Within EAM (force field), Au<sub>3</sub>Co<sub>2</sub>Fe<sub>2</sub>Pt<sub>5</sub> [No. 8] (remark: without LO-TO splitting) is found to have a highest phonon wavenumber at q = 0 (without LO–TO splitting) of 212 1/cm.

Ba<sub>2</sub>MgO<sub>6</sub>W [No. 123] (P4/mmm order with 67% unlike pairs) was studied in DFT (r2SCAN), where its volume equals 13.6 A^3/atom. Measurements on Ba2MgO6W (Fm-3m) find a volume of 13.35 Å³/atom (diffraction).

Within MACE-MPA-0 (machine-learned potential), Fe2Ru9Cu [P4/mmm] (+0.75% biaxial strain in the (001) plane) is found to have a volume of 13.4 A^3/atom.

Eu<sub>2</sub>H<sub>6</sub>Mn [No. 164] was studied in hybrid DFT (HSE06) (remark: doubtful), where its calculated VBM–CBM gap equals 1.07 eV.